Simulation summary

## AlCr2B2 MAB phase
PBE results
net magnetization: 0.00 μ_B/atom

## HClO [P212121]
r2SCAN+rVV10 results
average volume per atom: 18.4 Å³ per atom

## CuBS2 [C222]
HSE06 results
calculated energy band gap: 2.71 eV
lab value: CuBS2 (I-42d): optical gap = 3.61 eV (at an unstated temperature, by diffuse reflectance, on a powder)

## La3Pt2Ge5 [Cmcm]
r2SCAN results
remark: the magnetic order is undecided
net magnetization: 0.00 μ_B/atom

## double perovskite Ba2CdWO6 [Fm-3m]
r2SCANh results
average volume per atom: 14.5 Å³ per atom

## Li5CsS3 [Cmcm]
r2SCAN results
net magnetization: 0.00 μ_B/atom

## CeIrPt2B [P4mm]
r2SCAN results
bulk modulus: 206 GPa

## barium titanate (BaTiO3) [C2221]
r2SCAN results
D_calc: 5.81 g/cm³
formation energy with respect to competing phases: 6 meV/atom
cohesive energy of the solid: 6.45 eV atom⁻¹
lab value: BaTiO3 (phase II): density = 6.02 g/cm³ (calculated density, as from X-ray cell)